First-principles data

* tetragonal Sr2YCr3O8 (space group No. 123): r2SCAN magnetic moment per atom 0.00 Bohr magnetons per atom
* orthorhombic FeOF (space group No. 31), -3.6% biaxial strain in the (001) plane: PBEsol magnetic moment per atom 0.00 Bohr magnetons per atom
* hexagonal NiFe (space group No. 187): SCAN magnetic moment per atom 1.73 Bohr magnetons per atom; vs experiment: Fe0.5Ni0.5 (alloy, Fm-3m): saturation moment per atom 1.69 μB (experimental value quoted from Swartzendruber et al.)
* cubic NbMn2Al (space group No. 225): PBEsol magnetic moment per atom 0.50 Bohr magnetons per atom
* tetragonal Mn5CdSe (space group No. 123): LDA magnetic moment per atom 0.00 Bohr magnetons per atom
* cubic CoFe2O4 (space group No. 227): PBEsol (remark: doubtful) magnetic moment per atom 0.56 Bohr magnetons per atom; vs experiment: saturation moment per atom 0.529 μB (spinel, 0 K)
* hexagonal BiVTe4 (space group No. 187): PBE+D3(BJ) magnetic moment per atom 0.14 Bohr magnetons per atom
* trigonal MgCdCo4O6 (space group No. 156): PBE magnetic moment per atom 1.00 Bohr magnetons per atom
* Ba2RuPbO6 (space group P4/mmm): PBEsol magnetic moment per atom 0.27 Bohr magnetons per atom
* FeCo4 (space group I4/mmm), +2% uniaxial strain along [100]: PBE magnetic moment per atom 1.81 Bohr magnetons per atom; vs experiment: unstrained Fe0.2Co0.8 (alloy): saturation moment per atom 1.95 μB
* cubic MnCo3 (space group No. 221): PBEsol magnetic moment per atom 0.35 Bohr magnetons per atom; vs experiment: Co0.75Mn0.25 (alloy, Fm-3m): saturation moment per atom 0.5 μB (magnetisation)
* hexagonal Ca3TiCAs2 (space group No. 187), at 4 GPa: PBE (remark: not the ground state) magnetic moment per atom 0.17 Bohr magnetons per atom
* TiSiN (space group I41md), +1.6% biaxial strain in the (001) plane: PBE magnetic moment per atom 0.22 Bohr magnetons per atom
* tetragonal FeO (space group No. 131), on the lattice of CuO: PBE+U magnetic moment per atom 2.00 Bohr magnetons per atom
* tetragonal Li2FeNiO4 (space group No. 119): PBEsol magnetic moment per atom 0.42 Bohr magnetons per atom
* trigonal CdCu3O4 (space group No. 156): r²SCAN+D3(BJ)-ATM magnetic moment per atom 0.36 Bohr magnetons per atom
* tetragonal Pt6FeNi7 (space group No. 123), on the lattice of Mn6FeNi7: PBE magnetic moment per atom 0.31 Bohr magnetons per atom
* rhombohedral LiCr3Co2O8 (space group No. 160): PBE+U magnetic moment per atom 0.36 Bohr magnetons per atom
* rhombohedral Ca3InCrO6 (space group No. 167): PBE+U magnetic moment per atom 0.00 Bohr magnetons per atom
* rhombohedral CoCO3 (space group No. 167), spins alternating (0001) planes: PBE magnetic moment per atom 0.00 Bohr magnetons per atom
* monoclinic Hf2TiVO8 (space group No. 8): PBE0 magnetic moment per atom 0.08 Bohr magnetons per atom
* orthorhombic TiVO4 (space group No. 65), -0.5% uniaxial strain along [001]: PW91 magnetic moment per atom 0.17 Bohr magnetons per atom
* Fe5Mn3Pt2 (space group R-3m): PBEsol magnetic moment per atom 1.79 Bohr magnetons per atom
* cubic MnGa (space group No. 198): LDA magnetic moment per atom 1.45 Bohr magnetons per atom
* trigonal VFeC (space group No. 156): PW91 magnetic moment per atom 0.40 Bohr magnetons per atom
* rhombohedral NiMn2SnO6 (space group No. 146), +3% biaxial strain in the (0001) plane, other dimensions held: PBE magnetic moment per atom 0.60 Bohr magnetons per atom
* L12 PtNi3, at 2 GPa: PBEsol magnetic moment per atom 0.62 Bohr magnetons per atom; vs experiment: PtNi3 (Cu3Au type (L1_2), ordered, Pm-3m) at ambient pressure: saturation moment per atom 0.38 μB (annealed, ordered; extrapolated to 0 K)
* Mn3Ni3AsP2 (space group P-6), -2.4% biaxial strain in the (0001) plane: PBEsol magnetic moment per atom 0.75 Bohr magnetons per atom
* cubic SrRuO3 (space group No. 221), at 7.5 GPa: LAK (remark: doubtful) magnetic moment per atom 0.41 Bohr magnetons per atom; vs experiment: SrRuO3 (orthorhombic perovskite, Pnma) at ambient pressure: saturation moment per atom 0.28 μB
* Ca2TiVO6 (space group P4/mmm), on the lattice of Sr2TiVO6: SCAN magnetic moment per atom 0.10 Bohr magnetons per atom
* orthorhombic GdW4Si2 (space group No. 58): PBE+U magnetic moment per atom 1.03 Bohr magnetons per atom
* monoclinic Nb2TiVO8 (space group No. 8), +0.75% uniaxial strain along [010]: PBEsol magnetic moment per atom 0.18 Bohr magnetons per atom